Calculated properties

Formula & Space group & System & Theory & Result & measured \\
\hline
AuGaSTe & Fmmm & at 1 GPa & DFT (PBEsol) & density of states within about 0.2 eV of the Fermi level 0.595 states/eV per atom & - \\
cubic La$_{3}$Tl & Pm$\bar{3}$m, cubic & +1.5% biaxial strain in the (001) plane & PET-MAD-S 1.6 (machine-learned potential) & volume 32.8 Å³ per atom & unstrained La3Tl (Pm-3m): volume = 33.75 Å³/atom (diffraction) \\
monoclinic Li$_{2}$ScTaS$_{4}$ & P2/m, monoclinic & -1.5% uniaxial strain along [010] & DFT (PBE) & volume 16.8 Å³ per atom & - \\
rhombohedral Cr$_{2}$O$_{3}$ & R$\bar{3}$c, rhombohedral & - & DFT-LDA & largest spin moment on one atom 2.790 μB & ordered moment = 2.76 μB (corundum, for Cr, extrapolated to 0 K) \\